Calculated properties

Q: What does HSE06 give for AlGa7As2Sb6 (#6)?
A: The calculated minimum vertical band gap is 0.484 eV.

In the lab, C22F14 (P21/c) shows a band gap of 2.5 eV (film, 10 nm).
Q: What does HSE12 give for C22F14 (#14) (-3% (010) biaxial strain)?
A: The calculated minimum vertical band gap is 1.458 eV and the hole effective mass mh* harmonically averaged over directions is 3.730 m_0.

Task: estimate the PBEsol result for Hg2Zn3MgTe6 (#5).
Answer: calculated minimum vertical band gap 0.624 eV

Q: What does rev-vdW-DF2 give for SbNSe (P21/c) (-1% biaxial strain in the (001) plane)?
A: The calculated minimum vertical band gap is 1.055 eV.

Q: What does WC give for ZnPb3S2Se2 (#156)?
A: The calculated minimum vertical band gap is 1.592 eV.

Task: estimate the HSE06+D3(BJ) result for C9H5N (#2) (+1.5% equibiaxial strain in (001), other strain components zero) (remark: doubtful: a control may not isolate what it is meant to, or may not be quite as described).
Answer: calculated minimum vertical band gap 3.952 eV

Task: estimate the HSE06 result for Ba3SiS4O (#160) (at p = 0.5 GPa).
Answer: calculated minimum vertical band gap 3.901 eV

Task: estimate the HSE06 result for Mg3CdSe4 (#25).
Answer: calculated minimum vertical band gap 2.916 eV and median optical transition energy 6.952 eV

Q: What does PBEsol give for ScO2 (#12) (+1.2% (001) biaxial strain)?
A: The calculated minimum vertical band gap is 3.475 eV.

Experiment gives Xe (solid, Fm-3m) at ambient pressure a band gap of 9.3 eV (55 K).
Task: estimate the PBEsol+D3(BJ) result for Xe (#194) (at p = 2 GPa).
Answer: calculated minimum vertical band gap 6.204 eV

Task: estimate the HSE06+D3(BJ) result for PoPBr (#156).
Answer: calculated minimum vertical band gap 0.365 eV

Q: What does PBEsol give for Zn3Se2Te (#119) (uniaxial [100] strain of +2%)?
A: The calculated minimum vertical band gap is 0.927 eV.